{"compound": "Fe₃Si₂ (iron silicide)", "space_group": "R3̄m", "method": "r2SCAN meta-GGA", "average volume per atom [Å³/atom]": 12.7}
{"compound": "Sr3P4", "space_group": "Fdd2", "measured": "volume = 25.90 Å³/atom (diffraction)", "method": "r²SCAN+rVV10", "average volume per atom [Å³/atom]": 25.7}
{"compound": "Fe₃O₂(O₂)₃", "space_group": "R3̄m", "method": "HSE06 hybrid DFT", "average volume per atom [Å³/atom]": 10.8}
{"compound": "Sr₂Pd₃ intermetallic", "space_group": "Cmce", "method": "r2SCAN meta-GGA", "average volume per atom [Å³/atom]": 23.4}